cubic perovskite IrBaO$_{3}$ / r2SCAN+D4 / longitudinal sound velocity: 5.43 km s⁻¹ / shear sound velocity: 2.83 km s⁻¹ / Debye temperature T$_{D}$: 401 K; vs experiment: IrBaO3 (3C): Debye temperature 335 K (calorimetric, low-temperature specific heat)
T′-phase neodymium copper oxide / vdW-DF3-opt2 (remark: the same as without the splitting, since it is a metal in vdW-DF3-opt2) / highest zone-centre mode frequency (LO/TO splitting included): 507 cm^-1
spinel Co$_{2}$ZnO$_{4}$ / vdW-DF-cx / formation energy: -1.33 eV/atom
cubic CeB$_{6}$ (space group Pm$\bar{3}$m) / PBEsol, Reuss's bound at 300 K, on the crystal relaxed again in that / bulk modulus B: 169 GPa; vs experiment: bulk modulus 166 GPa (CaB6 type)
orthorhombic MgTe$_{2}$O$_{5}$ (space group Pbcn) / BLYP / ε(0): 15.9; vs experiment: static permittivity 10.5 (ceramic, at 5.3 GHz)
orthorhombic CuRb$_{2}$Cl$_{4}$ (space group Cmce) / r2SCAN+rVV10 / bulk modulus B: 21 GPa
hexagonal Hg$_{3}$AsS$_{4}$Br (space group P6$_{3}$mc) / PBE+D3 / theoretical band-gap energy: 1.40 eV; vs experiment: optical gap 2.43 eV (taken as an indirect gap, at room temperature, from a Tauc plot of absorption, on a single crystal)
monoclinic NaSb (space group P2$_{1}$/c) / HSE06 / formation energy: -0.39 eV/atom; vs experiment: formation enthalpy -62.75 kJ/mol (298.15 K, National Bureau of Standards selected value)
AlV$_{2}$C MAX phase (space group P6$_{3}$/mmc) / RPBE / elastic modulus C$_{33}$: 309 GPa / elastic modulus C$_{44}$: 142 GPa / elastic modulus C$_{66}$: 128 GPa
orthorhombic CdEuGeSe$_{4}$ (space group Ama2) / r2SCAN+rVV10 / formation energy: -1.03 eV/atom
monoclinic SmNaP$_{2}$S$_{6}$ (space group P2$_{1}$/c) / optB88-vdW / formation energy: -1.00 eV/atom
rock-salt AgF (space group Fm-3m) / HSE06+D3 / unit-cell parameter a: 4.926 Å; vs experiment: a = 4.936 Å (NaCl structure)
zircon-type VBiO$_{4}$ / rev-vdW-DF2 / unit-cell parameter a: 7.336 Å / c: 6.465 Å; vs experiment: a = 7.3, c = 6.457 Å (powder)
Al$_{2}$MnO$_{4}$ spinel / PBEsol / formation energy: -2.59 eV/atom; vs experiment: formation enthalpy -2100 kJ/mol, or -3.1098 eV/atom (298 K)
orthorhombic Ag$_{8}$GeS$_{6}$ (space group Pna2$_{1}$) / r2SCANh / unit-cell parameter a: 15.190 Å / lattice parameter b: 7.501 Å / c: 10.624 Å; vs experiment: a = 15.149, b = 7.476, c = 10.589 Å (diffraction, on the paper's own axes)
tetragonal TeI$_{4}$ (space group I4$_{1}$/amd) / r2SCAN / unit-cell parameter a: 17.373 Å / c: 12.081 Å; vs experiment: a = 16.12, c = 11.2 Å (tetragonal, X-ray diffraction)
CsSnI3 (space group Pnma) / vdW-DF-cx (remark: it relaxed far from the starting structure) / cell volume per atom: 45.2 Å^3/atom; vs experiment: volume 43.59 Å³/atom (300 K, diffraction)
monoclinic TiCaSiO$_{5}$ (space group C2/c) / PBE0 / unit-cell parameter a: 6.591 Å / lattice parameter b: 8.678 Å / c: 7.040 Å / interaxial angle β: 113.99 deg
tetragonal Zn$_{3}$P$_{2}$S$_{8}$ (space group P$\bar{4}$n2) / B3LYP / formation energy: -0.56 eV/atom
Si / HSE06+D3 (remark: of the electrons alone, at long wavelengths) / RI: 3.33 / refractive index anisotropy (Δn): 0.000; vs experiment: refractive index 3.5 (typical value)
zinc-blende BP (space group F-43m) / PBE / shear modulus of a randomly oriented polycrystal: 162 GPa / Young's modulus (isotropic average): 364 GPa / isotropic Poisson's ratio: 0.125 / elastic modulus C$_{11}$: 339 GPa / elastic modulus C$_{12}$: 73.3 GPa / elastic modulus C$_{13}$: 73.3 GPa; vs experiment: shear modulus 157 GPa (polycrystal, derived from nanoindentation modulus and X-ray bulk modulus), Young's modulus 362 GPa (polycrystal, nanoindentation), Poisson's ratio 0.19, C11 354 GPa (single crystal, picosecond interferometry at room temperature), C12 100 GPa (293 K)
Ag2MoI4O14 (space group C2/c), on the r2SCAN structure / DD-RSH-CAM with spin-orbit coupling / theoretical band-gap energy: 4.38 eV
ThRh3 (space group Pm-3m) / rev-vdW-DF2 / magnetization M: 0.00 μ_B/atom
CsSbSe2 (space group P21/c) / PBE / formation energy: -0.72 eV/atom
CsCl-type CsBr (space group Pm-3m) / HSE06 / theoretical band-gap energy: 5.54 eV; vs experiment: band gap 7.3 eV
orthorhombic NiGd (space group Cmcm) / rev-vdW-DF2 / spin magnetic moment of Gd: 6.97 Bohr magnetons / spin magnetic moment of Ni: 0.03 Bohr magnetons; vs experiment: ordered moment 0.11 μB (orthorhombic CrB type, for Ni, 25 K, Ni L2)
NaCl-type LaN / r2SCAN+rVV10 / unit-cell parameter a: 5.290 Å; vs experiment: a = 5.28 Å (rock-salt)
RTP (RbTiO$_{5}$P) / vdW-DF-cx / bulk modulus B: 85 GPa
cotunnite-type SnCl$_{2}$ / PBE0 / unit-cell parameter a: 8.176 Å / lattice parameter b: 4.272 Å / c: 10.293 Å; vs experiment: a = 7.793, b = 4.43, c = 9.207 Å (diffraction, on the paper's own axes)
rutile-type OsO$_{2}$ / HSE06 / unit-cell parameter a: 4.501 Å / c: 3.171 Å; vs experiment: a = 4.51, c = 3.19 Å (tetragonal)
D022 Al$_{3}$V (space group I4/mmm) / rev-vdW-DF2 / formation energy: -0.28 eV/atom; vs experiment: formation enthalpy -111 kJ/mol, or -0.288 eV per atom (at 298 K, by calorimetry)
orthorhombic ZnBaF$_{4}$ (space group Cmc2$_{1}$) / RPBE / shear modulus of a randomly oriented polycrystal: 19.0 GPa / Young's modulus (isotropic average): 50.4 GPa / isotropic Poisson's ratio: 0.328 / elastic modulus C$_{11}$: 98.2 GPa / elastic modulus C$_{12}$: 34.2 GPa / elastic modulus C$_{13}$: 51.0 GPa